First-principles data

HfMgN2 in #166 by B1WC → computed band gap 2.29 eV
Al3NP2 in #156, -2% isotropic strain within the (0001) plane by B3PW91 → computed band gap 1.19 eV
SrGeF6 in #225 by rev-vdW-DF2 → computed band gap 5.82 eV
Cr5W in #65 by optB88-vdW → computed band gap 0.00 eV
ordered Ga0.5Al0.5N in #129, under 5 GPa by hybrid DFT (HSE06) → computed band gap 3.55 eV
BiInY6O2 in #225, +1% strain applied along the [110] axis by sX-LDA → computed band gap 0.00 eV
CoNb2 in #140, (110) biaxial strain, ε_∥ = +3%, ε_⊥ = 0 by DFT-PBEsol → computed band gap 0.00 eV
L12 Rh3V, -1.5% strain applied along the [111] axis by hybrid DFT (HSE06) → computed band gap 0.00 eV
SrClI in C2/m by hybrid DFT (HSE06) → computed band gap 5.43 eV
MoTlLiF6 in #149 by r2SCAN+rVV10 → computed band gap 0.00 eV
AuRb2H5 in #107, +2.4% isotropic strain within the (001) plane by mBJ → computed band gap 2.80 eV
wurtz-stannite CdAg2SiS4 by PBEsol+D3 → computed band gap 1.28 eV; vs expt.: band gap 2.56 eV (powder, diffuse reflectance)
Ti2S4Br3Cl in #1 by HSE06+D3(BJ) → computed band gap 1.80 eV
Mg3Cu4S5Se2 in R3m by DFT (LDA) → computed band gap 0.00 eV
AgHf3 in #123 by DFT-PBEsol → computed band gap 0.00 eV
Hg3MgSSe2Te in #8 by PBEsol+D3(BJ) (remark: doubtful: the gap is so narrow that the bands may be crossed or inverted) → computed band gap 0.09 eV
NbGaO4 in #82 by DFT (r2SCAN) → computed band gap 5.63 eV
RhKTe2 in #12 by DFT-PBEsol → computed band gap 0.46 eV
BeZn4Te5 in R3m by r2SCAN+D3(BJ)-ATM → computed band gap 2.13 eV
O in #136 by r2SCAN+SOC → computed band gap 2.30 eV
RuPSe in #14, under 9 GPa by GLLB-SC → computed band gap 0.43 eV
Sc2S2Te in #71, +3% isotropic strain within the (100) plane by PBEsol0 → computed band gap 2.08 eV
LaTi2Zn in P4/mmm, on the lattice of LaSc2Zn by optB88-vdW → computed band gap 0.00 eV
PtTeCl2 in #11 by hybrid DFT (HSE06) → computed band gap 2.11 eV
SnCu3 in #194, -2% isotropic strain within the (0001) plane by DFT (LDA) → computed band gap 0.00 eV; vs expt.: unstrained SnCu3 (phase not stated): band gap 0 eV (a metal, no gap)
AuKI2 in #12 by DSH → computed band gap 6.07 eV
K2TeO4 in I4/mmm by RS-DDH → computed band gap 4.23 eV
Ca4TeSIBr in P2/m by DFT-PBEsol → computed band gap 0.00 eV
Mg2CaPAs in #8 by DD-RSH-CAM → computed band gap 2.25 eV
ZnAuCuGeSe4 in #82 by TPSSh → computed band gap 0.44 eV
AsS2 in #12 by HSEsol → computed band gap 1.57 eV
LaSbO4 in #15 by hybrid DFT (HSE06) → computed band gap 4.16 eV